Calculated properties

At the DFT-r2SCAN level, cubic TiHfLaKO₆ (space group F-43m) (at 3 GPa) shows an a of 7.957 angstrom, a mass density of 6.598 g/cm³, an average nearest-neighbor distance ⟨d_NN⟩ of 2.125 angstrom, a distance from titanium to the closest atom in its first coordination shell of 1.941 angstrom, a maximum first-shell bond length around titanium of 1.941 angstrom and a (V − V_0)/V_0 of -1.510 %.
At the DFT (LDA) level, rhombohedral Sn₂SSe (space group R-3m) (-3% biaxial strain in the (10-10) plane) shows a lowest ω_opt(Γ) (< 0 if imaginary) of -39.04 cm⁻¹.
According to PET-MAD-S 1.6 (machine-learned potential), monoclinic Al₂GaScN₄ (space group Pm) has a K_0 of 182 GPa.
According to DFT (LDA), monoclinic SnSi₂O₆ (space group C2) (at 8 GPa) (remark: doubtful) has a directionally averaged hole effective mass (harmonic mean) of 2.232 m_0.
According to r2SCAN+D3(BJ)-ATM, LaScAl2O6 (space group P4/mmm) has a heat of formation of -3.42 eV/atom.
According to r2SCAN+rVV10, trigonal BiGaO₄ (space group P3₁21) has a volume of 14.4 A^3/atom.
At the DFT (LDA) level, trigonal ScInNP (space group P3m1) shows a heat of formation of -0.88 eV/atom.
According to GFN1-xTB (tight binding), trigonal MoWS₃Se (space group P3m1) (-1.5% biaxial strain in the (0001) plane) (remark: doubtful: it relaxed to a cell whose proportions differ from the given one's by over 8%) has a computed E_gap of 0.97 eV.
According to DFT-PBE, monoclinic Ge₃Sn₃N₈ (space group Pm) (-1% uniaxial strain along [001]) has an electron effective mass of 0.15 m_0.
According to revPBE, IrCo3Si4 (space group R3) (+3% shear strain between [0001] and [1-100]) has an energy relative to the unstrained structure of 3.202 meV per atom and a shearing stress of 2.950 GPa.
According to DFT-PBE, tetragonal Ga₄NP₃ (space group P-4m2) (+6.75% shear strain between [100] and [001]) has an average nearest-neighbor distance ⟨d_NN⟩ of 2.232 angstrom, a distance from phosphorus to the closest atom in its first coordination shell of 2.312 angstrom and a maximum first-shell bond length around phosphorus of 2.385 angstrom.
According to DFT-PBE, orthorhombic SiGe₃O₈ (space group Immm) (-2% biaxial strain in the (001) plane) has an electron effective mass of 0.30 m_0.
At the PBE+D3(BJ) level, monoclinic BiSb₃Se₄Te₂ (space group Pm) shows a distance from bismuth to the closest atom in its first coordination shell of 2.898 angstrom and a maximum first-shell bond length around bismuth of 3.178 angstrom.
According to DFT-PBEsol, monoclinic VTa₄C₅ (space group C2/m) (at 9 GPa) has a density of states within about 0.2 eV of the Fermi energy of 0.346 states/eV per atom.
At the DFT (LDA) level, ilmenite-type lithium metatantalate (space group R-3) shows a volume of 10.6 A^3/atom. Experiment gives LiTaO3 (R3c) a volume of 10.56 Å³/atom (diffraction).
According to SevenNet-l3i5 (machine-learned potential), an atomically thin sheet of copper(II) oxide (on the lattice of SnO) (remark: doubtful) has a max. Γ phonon freq. (computed cell) of 577.6 cm⁻¹.
At the BLYP level, monoclinic AgLi₂Br₃ (space group C2/m) shows an electron effective mass of 0.33 m_0.
According to PET-MAD-S 1.6 (machine-learned potential), Cd4SeS3 (space group Pm-3m) has a volume of 20.9 A^3/atom.
At the DFT-PBEsol level, rock-salt HfN (space group Fm-3m) (+3.6% biaxial strain in the (111) plane) shows a volume of 11.9 A^3/atom. Experimentally, unstrained HfN (Fm-3m) has a volume of 11.53 Å³/atom (diffraction).
At the PBE+D3(BJ) level, hexagonal VWS₄ (space group P-6m2) (+4.5% shear strain between [0001] and [11-20]) shows an average nearest-neighbor distance ⟨d_NN⟩ of 2.373 angstrom, a distance from vanadium to the closest atom in its first coordination shell of 2.342 angstrom and a maximum first-shell bond length around vanadium of 2.351 angstrom.
According to DFT-PBEsol, trigonal Al₃P₂Sb (space group P3m1) has an arithmetic mean of the Voigt and Reuss shear moduli of 37.24 GPa, a Hill Young's modulus E_H of 95.15 GPa, a second-order elastic constant C11 of 126.1 GPa, a second-order elastic constant C12 of 45.31 GPa, a second-order elastic constant C13 of 39.22 GPa and a second-order elastic constant C33 of 142.9 GPa.
According to PET-OMAD-S (machine-learned potential), hexagonal SnGaY (space group P-62m) has a K_0 of 63 GPa.
According to DFT-PBEsol, monoclinic InScY₂N₄ (space group C2/m) (-2.4% uniaxial strain along [001]) has a volume of 12.9 A^3/atom.
At the Stillinger-Weber (force field) level, trigonal ZnHgSe₂ (space group P3m1) (+1.6% biaxial strain in the (0001) plane) shows an energy relative to the unstrained structure of 4.504 meV per atom and a half-trace of the in-plane stress tensor (compression negative) of 1.751 GPa.
At the DFT-PBE level, orthorhombic MoWO₆ (space group Pmm2) (+1.5% biaxial strain in the (010) plane) (remark: doubtful: the gap is so narrow that the bands may be inverted) shows a directionally averaged hole effective mass (harmonic mean) of 1.728 m_0.
According to GFN1-xTB (tight binding), rhombohedral WSSe (space group R3m) (-0.75% biaxial strain in the (0001) plane) has a volume of 17.3 A^3/atom.
According to DFT (LDA), cubic TaBiSn₂O₆ (space group Fm-3m) (on the lattice of Pb2BiTaO6) has a computed direct band gap of 0.885 eV.
According to DFT-PBEsol, an atomically thin sheet of tantalum(IV) sulfide (+3% biaxial strain in its plane) has a density of states within about 0.2 eV of the Fermi energy of 0.561 states/eV per atom, an energy relative to the unstrained structure of 20.35 meV per atom and an avg. in-plane σ_2D (tension > 0) of 3.251 N/m.
At the r2SCAN+D3(BJ) level, trigonal In₂AgAu₂ (space group P3m1) (+4.5% biaxial strain in the (0001) plane) shows a density of states within about 0.2 eV of the Fermi energy of 0.369 states/eV per atom.
At the DFT-PBEsol level, CoAl2 (space group I4/mmm) shows a lowest ω_opt(Γ) (< 0 if imaginary) of 232.5 cm⁻¹.
At the HSEsol level, Al6N5P (space group Cm) shows a computed direct band gap of 1.641 eV.
According to DFT-PBE, monoclinic Ga₂InScN₄ (space group Pm) (+4.5% uniaxial strain along [100], other dimensions held) (remark: without LO-TO splitting) has an ω_max(Γ) of 604 cm⁻¹.